Cs2RbHgF5 (space group Pmc21) | r²SCAN | magnetic moment per atom: 0.0 μB per atom
Ba<sub>2</sub>CoSi<sub>2</sub>O<sub>7</sub> (space group P-42<sub>1</sub>m) | r²SCAN | D<sub>calc</sub>: 4.55 g/cm3 | E<sub>compound</sub> − E<sub>competing</sub> phases: 6 meV per atom | atomization energy per atom: 6.06 eV atom⁻¹
BaAs<sub>2</sub>O<sub>6</sub> (space group C2/c) | r²SCAN | magnetic moment per atom: 0.0 μB per atom
B<sub>7</sub>C<sub>10</sub>N<sub>3</sub> (space group P-4m2) | r²SCAN | volume: 6 Å³/atom
BeMoO<sub>4</sub> (space group P6<sub>3</sub>) | r²SCAN | ΔE<sub>f</sub>: -2.4 eV atom⁻¹
KAg(NO<sub>3</sub>)<sub>2</sub> (space group R-3) | r2SCAN+rVV10 | D<sub>calc</sub>: 3.13 g/cm3 | atomization energy per atom: 3.77 eV atom⁻¹ [experiment: KAg(NO3)2 (phase not stated): density 3.219 g/cm³ (monoclinic)]
Ca<sub>2</sub>AsH (space group R-3m) | GGA-PBE | volume: 23 Å³/atom
Ta6Ni8Os8Si7 (space group Fm-3m), no spin | r²SCAN | D<sub>calc</sub>: 13.82 g/cm3 | atomization energy per atom: 6.65 eV atom⁻¹ | DOS at the Fermi level: 1.21 per eV per atom
Cs2PtTe2 (space group Immm) | optB86b-vdW | ΔE<sub>f</sub>: -0.9 eV atom⁻¹
calcite-type NiCO<sub>3</sub> | r²SCAN | calculated smallest direct band-gap energy E<sub>g</sub>,dir: 3.08 eV
Cs2Ta3I6Cl3 (space group C2/m) | HSE | calculated smallest direct band-gap energy E<sub>g</sub>,dir: 1.73 eV | bandgap calculated with spin–orbit coupling (SOC): 1.63 eV
NaHg2InTe4 (space group I-42m) | r2SCAN+rVV10 | ΔE<sub>f</sub>: -0.4 eV atom⁻¹
Ac<sub>2</sub>TiSeS<sub>4</sub> (space group P2<sub>1</sub>) | r2SCAN+rVV10 | magnetic moment per atom: 0.0 μB per atom
Cu<sub>2</sub>O (space group Pn-3m) | r²SCAN | volume: 13 Å³/atom [experiment: volume 12.97 Å³/atom (diffraction)]
In<sub>3</sub>SbSe<sub>3</sub> (space group R3m) | optB86b-vdW | D<sub>calc</sub>: 5.81 g/cm3 | E<sub>compound</sub> − E<sub>competing</sub> phases: 160 meV per atom
C15 CaIr2 (space group Fd-3m) | r²SCAN | volume: 18 Å³/atom
ZrIrGe (space group Pnma) | GGA-PBE | D<sub>calc</sub>: 11.58 g/cm3 | E<sub>compound</sub> − E<sub>competing</sub> phases: -91 meV per atom | atomization energy per atom: 6.64 eV atom⁻¹ | DOS at the Fermi level: 0.64 per eV per atom
BiSbSi<sub>2</sub>Se<sub>6</sub> (space group R3) | optB88-vdW | volume: 27 Å³/atom
Li<sub>4</sub>Ti<sub>3</sub>O<sub>8</sub> (space group F222) | r2SCAN+U | volume: 9 Å³/atom
NaTaN<sub>2</sub> (space group R-3m) | r2SCANh | magnetic moment per atom: 0.0 μB per atom
La<sub>2</sub>AlSi<sub>2</sub> (space group Immm) | r²SCAN | ΔE<sub>f</sub>: -0.7 eV atom⁻¹
LuRu<sub>2</sub>Ge<sub>2</sub> (space group I4/mmm) | r²SCAN | D<sub>calc</sub>: 10.06 g/cm3 | E<sub>compound</sub> − E<sub>competing</sub> phases: -34 meV per atom | atomization energy per atom: 5.57 eV atom⁻¹ | DOS at the Fermi level: 0.43 per eV per atom
CrNiRh (space group P4/mmm) | r²SCAN | ΔE<sub>f</sub>: 0.0 eV atom⁻¹
K<sub>2</sub>NaSb (space group P4<sub>2</sub>/mmc) | HSE | calculated smallest direct band-gap energy E<sub>g</sub>,dir: 1.22 eV
MoO<sub>2</sub>Cl<sub>2</sub>·H<sub>2</sub>O (space group Pmn2<sub>1</sub>) | r2SCAN+D4 | magnetic moment per atom: 0.0 μB per atom
Ba4TiP4 (space group P-43n) | r²SCAN | D<sub>calc</sub>: 4.13 g/cm3 | E<sub>compound</sub> − E<sub>competing</sub> phases: -44 meV per atom | atomization energy per atom: 4.25 eV atom⁻¹
epsilon-TiH2 (space group I4/mmm) | GGA-PBE | rigidity modulus: 24 GPa | Young's modulus E: 67 GPa
Ba<sub>2</sub>CePdO<sub>6</sub> (space group Fm-3m) | r²SCAN | magnetic moment per atom: 0.0 μB per atom
RbNaLu<sub>2</sub>Se<sub>4</sub> (space group R-3m) | r2SCAN+rVV10 | calculated E<sub>g</sub>: 2.2 eV
Cs<sub>2</sub>KCrBr<sub>6</sub> (space group P2<sub>1</sub>/c) | GGA-PBE | ΔE<sub>f</sub>: -1.4 eV atom⁻¹
KFePdF<sub>6</sub> (space group P312) | r2SCAN+U (remark: the magnetic order is undecided) | magnetic moment per atom: 0.3 μB per atom
Sn<sub>2</sub>P<sub>2</sub>S<sub>6</sub> (space group Cc) | r2SCAN+rVV10 | D<sub>calc</sub>: 3.33 g/cm3 | E<sub>compound</sub> − E<sub>competing</sub> phases: 21 meV per atom | atomization energy per atom: 3.66 eV atom⁻¹ [experiment: Sn2P2S6 (Pc): density 3.54 g/cm³ (298 K)]